Relaxed structures from a DFT study of InP (F-43m) with Tl on 6.25% of the In sites (1.2×10²¹ cm⁻³); periodic array of neutral dopants, at the undoped r2SCAN+rVV10 lattice

They can include metastable forms, forms that only their symmetry keeps from distorting, and reference structures, such as a clean host or a free molecule. Many lattices were held, and may come from another functional.

A doped cell (In15TlP16), relaxed in r2SCAN on the undoped crystal's lattice:
{"group": "I-43m", "cell": {"a": 11.771}, "sites": [["In", "6b", 0, 0, 0.5], ["In", "24g", 0.0001, 0.2507, 0.2507], ["P", "8c", 0.1272, 0.1272, 0.1272], ["P", "24g", 0.1246, 0.1246, 0.6253], ["Tl", "2a", 0, 0, 0]]}
